Q: What does HSE06+D3 give for Li₃LaBi₂ (P3̄m1)?
A: The volume is 22 A^3/atom.
When it is measured, the volume is 24.06 Å³/atom (200 K, diffraction).

Q: What does r²SCAN give for Pr3Pt2P (Cmmm)?
A: The heat of formation is -1.3 eV/atom.

Task: estimate the r2SCAN+D4 result for YSiTe (P4/nmm).
Answer: heat of formation -0.9 eV/atom

Task: estimate the r²SCAN result for RuB₄S₄(11̄0) surface (P1) (remark: may be polar).
Answer: surface energy γ 0.7 J/m²

Task: estimate the HSE06 with charged-cell correction result for antimony-doped MoTe₂ with a dopant concentration of 10^18.4 cm⁻³, grown at 650 °C and anion share 0.3.
Answer: thermal ionisation energy of the acceptor 0.189 eV

Q: What does rev-vdW-DF2 give for TaS2 (P63mc)?
A: The sliding energy barrier is 1.49 meV/Å² and the energy barrier for interlayer sliding at the more resistant gap if two exist is 1.49 meV/Å².

Q: What does ΔSCF r2SCAN with Berry-phase dipoles give for the neutral OV center in 3C-SiC under (+1.5, −0.5, 0)% strain?
A: The Stark dipole moment along z is -0.526 D.

Q: What does r²SCAN give for copper germanium sulphide (Imm2)?
A: The heat of formation is -0.4 eV/atom.
Experiment gives Cu2GeS3 (Cc) a formation enthalpy of -213.7 kJ/mol (298 K, EMF with Cu4RbCl3I2 solid electrolyte).

Task: estimate the r²SCAN result for GaO(OH) (R3m).
Answer: total magnetic moment per atom 0.0 μ_B/atom

Task: estimate the PBE result for rock-salt lanthanum monophosphide.
Answer: total magnetic moment per atom 0.0 μ_B/atom

Q: What does r²SCAN give for K₂PtH₄ (P4₂/mnm)?
A: The theoretical E_g is 3.6 eV.

Task: estimate the VASP (PBEsol with hybrid band edges) result for niobium-doped WSe₂ with a dopant concentration of 10^19 cm⁻³, grown at 1000 °C and anion share 0.7.
Answer: log₁₀ of the hole density in cm⁻³ 18.17, log₁₀(solubility/cm⁻³) 20.78 and supersaturation (μ − μ_sat) -0.978 eV

Task: estimate the r²SCAN result for MgAl₂GeAs₄ (I4̄).
Answer: ρ_calc 3.94 g/cm³, energy relative to competing phases 32 meV per atom and crystal binding energy relative to isolated atoms 3.50 eV/atom

Task: estimate the PBEsol result for Mg₂Rh₃Ge (P3̄m1).
Answer: heat of formation -0.6 eV/atom

Task: estimate the r²SCAN result for MnHfN₂ (P2/c).
Answer: theoretical direct band gap 1.23 eV

Task: estimate the r²SCAN result for LiPd₂H (P3̄m1).
Answer: ρ_calc 8.07 g/cm³, energy relative to competing phases 133 meV per atom, crystal binding energy relative to isolated atoms 3.23 eV/atom and N(E_F) 0.25 per eV per atom

Q: What does r²SCAN give for trirutile-type lithium hexafluorotitanate?
A: The self-trapped hole (STH) binding energy is 1.75 eV, the self-trapped hole level depth is 4.20 eV and the activation energy for hole hopping is 0.58 eV.

Q: What does PBE give for rock-salt indium(II) telluride(100) surface?
A: The surface energy γ is 0.2 J/m².

Q: What does r²SCAN give for the (103) surface of Ta2Os (I4/mmm)?
A: The surface energy γ is 2.6 J/m².

Q: What does r²SCAN give for MgTiW₃N₆(0001) surface (P3̄1m)?
A: The ΔE_O* (r2SCAN) is -0.09 eV.

Q: What does PBE give for osmium (P6₃/mmc)?
A: The total magnetic moment per atom is 0.0 μ_B/atom.

Task: estimate the r2SCAN+U, with Eu²⁺ and U = 5 eV result for EuThF6 (P-6m2) (U: 5, valence: 2).
Answer: r2SCAN+U bandgap with 4f electrons treated as valence 0.92 eV

Task: estimate the PBE result for LiBa2Ir3 (R-3m).
Answer: maximum magnetic moment on an individual atom 0.37 Bohr magnetons, saturation magnetisation μ_0M_s 0.00 T, magnitude of the spin polarisation P at the Fermi energy 0.0 % and energy of the lowest non-ferromagnetic order relative to the ferromagnetic state -1 meV per magnetic atom

Task: estimate the VASP (PBEsol) result for WS₂ incorporating 30% MoS₂ and 10^20.56 niobium atoms per cm³, grown at 900 °C with anion share 0.75 under a hydrogen pressure of 10^−4 bar and subsequently heat-treated at 550 °C (remark: hydrogen from H2 or its compound with the anion, whichever gives it the lower chemical potential).
Answer: supersaturation (μ − μ_sat) -0.160 eV

Task: estimate the r2SCAN+rVV10 result for aluminium arsenate (R32).
Answer: ρ_calc 2.68 g/cm³, energy relative to competing phases 158 meV per atom and crystal binding energy relative to isolated atoms 5.12 eV/atom
As measured, AlAsO4 (alarsite, P3121) has a density of 3.32 g/cm³.

Q: What does RPBE give for Li5AgO3 (C2/m) (compare: mixture)?
A: The volume V from the Hammer–Hansen–Nørskov functional (RPBE) is 10.61 A^3/atom and the energy of formation E_f at the RPBE level is -1.434 eV/atom.

Task: estimate the r²SCAN result for LaRhGe (Pnma).
Answer: heat of formation -0.9 eV/atom

Task: estimate the r2SCAN+rVV10 result for K₂TeS₂ (Cmc2₁).
Answer: total magnetic moment per atom 0.0 μ_B/atom

Q: What does HSE06 give for MoSi₂N₄ (P6₃/mmc)?
A: The theoretical direct band gap is 2.60 eV.

Q: What does PBE bands matched to HSE06, with golden-rule ionisation and PBE phonon scattering in an energy-diffusion equation give for 1.38 µm of (GeSi)(Si), doped to 2e15 cm⁻³?
A: The E(α_p = 10⁴ cm⁻¹) is 0.329 MV/cm.

Task: estimate the r²SCAN result for BaBr2·2H2O (C2/c).
Answer: self-trapped hole level depth 2.55 eV and self-trapped hole (STH) binding energy 0.89 eV

Task: estimate the r2SCAN+rVV10 result for KLa2PTe2 (P-3m1).
Answer: volume 34 A^3/atom